ScTaO4 in Pc, F substituting for O (site 4 of 4), 6.25% F
functional: DFT-LDA
lattice constant a: 4.961 Å
lattice constant b: 5.036 Å
lattice constant c: 5.122 Å
mean distance from the doped site to its 3 nearest neighbours: 2.126 Å
change in volume per atom: 0.909 %

Ge2BiSbTe5 in Cm, (010) surface, 6.2 Å film
functional: PET-OMat-S (machine-learned potential)
surface energy: 0.1 J/m2

InLi₂Ni in F-43m, neutral indium-on-lithium antisite (In(Li)) (next to 4 In and 4 Li), 32-atom cell
functional: DFT (PBEsol)
mean outward shift of the defect site's first shell of neighbours: 0.114 Å
largest shift of a host atom: 0.135 Å

HfPtS₄ in P2/m, two-dimensional crystal, 3 layers
functional: DFT (PBEsol)
calculated smallest direct gap: 1.002 eV

Ge₂MoSi₄W₂ in Imm2, neutral vacant tungsten site (Va(W)), 27-atom cell
functional: TPSS
density of states within about 0.4 eV of the Fermi level: 0.175 states/eV per atom

rhodium, film, in (111) orientation,, about 11 Å thick, with Cu for the outermost Rh
functional: DFT (PBEsol)
density of states within about 0.2 eV of the Fermi level: 1.129 states/eV per atom

rock-salt chromium monotelluride, (001) surface, 8.6 Å film
functional: DFT (PBE)
work function: 3.9 eV

BiSbTe3 in C2/m
functional: HSE03
calculated band gap: 0.2 eV

SSeSi, two-dimensional crystal
functional: PET-OMAD-S (machine-learned potential)
highest zone-centre vibration of the computed cell: 567.0 cm⁻¹
energy of mixing from SiS2 and SiSe2 as such sheets: 3.776 meV/atom

HgNa₂O₂ in I4/mmm, (110) surface, 9.8 Å film
functional: PBE0@PBE
ionization potential: 6.5 eV

AgGdS₂ in R3m
functional: DFT (PBE)
magnetic moment: 1.8 μB/atom

θ-Al₂Cu in I4/mcm, zinc-for-aluminum substitution (Zn(Al)), 1 in 16
functional: PET-OMAD-S (machine-learned potential)
substitution energy: 0.3 eV

cesium silver bismuth chloride double perovskite in Fm-3m, silicon-for-bismuth substitution (Si(Bi)), 1 in 4
functional: SevenNet-l3i5 (machine-learned potential)
substitution energy: 0.5 eV

GeSiW in Cm, gallium-for-silicon substitution (Ga(Si)) (next to 5 Ge and 5 W), 1 in 12
functional: PET-OMat-S (machine-learned potential)
substitution energy: 0.4 eV

CaSi₂Zr in Amm2, (010) surface, 10.2 Å film
functional: r2SCAN meta-GGA
work function: 3.6 eV

HZO in P2₁/m, (010) surface, 7.1 Å film
functional: DFT (PBEsol)
surface energy: 1.2 J/m2

Co₃Fe₈Ni in Pm-3m, arsenic-for-iron substitution (As(Fe)), 1 in 16
functional: DFT (PBEsol)
density of states within about 0.4 eV of the Fermi level: 0.889 states/eV per atom
spin polarisation near the Fermi level: -45.09 %
net spin moment of the cell: 50.31 μB
largest spin moment on one atom: 2.704 μB

PbSe₂Sn in P4/nmm, (100) surface, 6.5 Å film
functional: PBE0@PBE
calculated band gap: 1.5 eV

Mo₇N₈Ta in P3m1, neutral vacant nitrogen site (Va(N)) (site 4 of 4), 32-atom cell, from the pure elements
functional: DFT (PBE)
formation energy: 1.6 eV

WMoN2 in P3m1, (11-20) surface, 4.4 Å film
functional: DFT (PBE)
density of states within about 0.2 eV of the Fermi level: 0.475 states/eV per atom

antimony telluride in Pnma
functional: PBE+D3(BJ)
volume: 32 Å³/atom
expt.: Sb2Te3 (R-3m): volume 31.97 Å³/atom (302 K, diffraction)

hafnium titanate in P2₁2₁2, (010) surface, 10.2 Å film
functional: HSEsol
calculated band gap: 4.5 eV
expt.: HfTiO4 (orthorhombic, Pbcn): optical gap 3.42 eV (film, annealed, indirect allowed transition, XPS Hf:Ti 0.38:0.62, optical absorption)

Hf2SSe2Te in Pm, sheet, 1 layer
functional: r²SCAN+D3(BJ)
calculated smallest direct gap: 0.515 eV

Al₂GeO₇Si in Cm, (010) surface, 7.9 Å film
functional: DFT (PBE)
ionization potential: 7.3 eV

GeSi₂Sn in Pmm2, neutral vacant silicon site (Va(Si)) (next to 2 Si and 2 Sn), under +2% of biaxial strain in the (001) plane ({001} on the underlying tetragonal axes), 32-atom cell
functional: DFT-LDA
mean outward shift of the defect site's first shell of neighbours: -0.261 Å
largest shift of a host atom: 0.486 Å

C15 HfZn₂ in Fd-3m, neutral vacant hafnium site (Va(Hf)), 24-atom cell, Zn-rich
functional: DFT (PBE)
formation energy: 0.9 eV

AgH₄InNa₂O₄ in I-42m
functional: PBE+D3(BJ)
electron effective mass: 0.60 m_e

AlCInTe in R3m
functional: DFT (PBE)
volume: 21 Å³/atom

S₃Se₂Zn₅ in Cm
functional: DFT (PBE)
mean distance from Zn to its 4 nearest neighbours: 2.408 Å

PbCdTe2 in R-3m, (11-20) surface, 6.7 Å film
functional: DFT (PBE)
mean distance to the nearest neighbour: 2.932 Å
distance between the film's outermost nuclei: 4.570 Å
shortest distance between two atoms: 2.805 Å

WMoSi4 in P21/m
functional: SevenNet-l3i5 (machine-learned potential)
formation energy: -0.4 eV/atom

SSeSn in Imma, (110) surface, 5.4 Å film
functional: r2SCAN meta-GGA
surface energy: 0.3 J/m2